Within r²SCAN+rVV10, Nb2 Ta1 Te5 in C2/m is found to have a density of 7.83 g/cc, an energy relative to competing phases of 9 meV/atom, a cohesive energy of the solid of 4.80 eV/atom and a DOS(EF) of 0.35 per eV per atom.
Within r²SCAN+rVV10, Zn2GaSbN4 in Pna21 is found to have a cell volume per atom of 12.3 Å³ per atom.
Within r²SCAN+U+rVV10, Mn3 O12 Si4 in P-1 is found to have a cell volume per atom of 11.9 Å³ per atom.
Mn2Al5 in P4/mbm was studied in r2SCAN meta-GGA, where its maximum local magnetic moment equals 2.62 μB, its magnetization equals 0.53 T, its absolute DOS spin polarization at EF equals 22 % and its ferromagnetic stabilization energy relative to the lowest competing magnetic order equals 10 meV per magnetic atom.
Within r2SCAN meta-GGA, Cr2 Mo1 O7 in Cm (remark: the magnetic order is undecided) is found to have a maximum local magnetic moment of 1.85 μB, a magnetization of 0.00 T, an absolute DOS spin polarization at EF of 0.00 % and a ferromagnetic stabilization energy relative to the lowest competing magnetic order of -1 meV per magnetic atom.
Within r²SCAN+rVV10, HgReCl6 in P-31c is found to have a ΔEf of -0.89 eV/atom.
Within r2SCAN meta-GGA, Lu2 O6 Ru1 in I4/mmm is found to have a density of 8.13 g/cc, an energy relative to competing phases of 287 meV/atom, a cohesive energy of the solid of 5.86 eV/atom and a DOS(EF) of 0.17 per eV per atom.
Within r²SCAN+rVV10, Ba1 C1 in Amm2 is found to have a maximum local magnetic moment of 0.08 μB, a magnetization of 0.00 T and an absolute DOS spin polarization at EF of 0.00 %.
Cu1 Fe2 Ge1 in F-43m was studied in r2SCAN meta-GGA, where its maximum local magnetic moment equals 2.82 μB, its magnetization equals 0.00 T, its absolute DOS spin polarization at EF equals 0.00 % and its ferromagnetic stabilization energy relative to the lowest competing magnetic order equals -14 meV per magnetic atom.
Within DFT (PBEsol), rock-salt NbC in Fm-3m (compare: mixture) is found to have a volume calculated with the PBEsol functional of 11.01 Å³ per atom and an E_form at the PBEsol level of -0.619 eV/atom. Measurements on it find a volume of 11.16 Å³/atom (diffraction) and a formation enthalpy of -140.6 kJ/mol (fcc, 298 K).
HfMo2O6 in P42/mnm was studied in r2SCAN meta-GGA, where its cell volume per atom equals 11.8 Å³ per atom.
Cu2 O6 Ru1 Zr1 in P2/m was studied in r2SCAN meta-GGA, where its ΔEf equals -1.63 eV/atom.
B3 Cr5 in I4/mcm was studied in r2SCAN meta-GGA, where its Allen-Dynes logarithmic average frequency ωln calculated with the r2SCAN functional equals 33.9 meV, its λL (clean limit, r2SCAN) equals 54 nm, its ξ0 (clean limit, r2SCAN) equals 67 nm, its superconducting gap variation over the Fermi surface (r2SCAN) equals 23 % and its λ⟨ω²⟩ (r2SCAN) equals 824 meV².
N4 W1 Zr2 in P6₃/mmc was studied in r2SCAN meta-GGA, where its computed VBM–CBM gap equals 0.00 eV.
the FeB-type MnB(110) surface was studied in r2SCAN meta-GGA, where its electron work function equals 4.50 eV.
ZnMn6O7 in R3 was studied in r²SCAN+U, where its maximum local magnetic moment equals 4.00 μB, its magnetization equals 0.00 T and its ferromagnetic stabilization energy relative to the lowest competing magnetic order equals -154 meV per magnetic atom.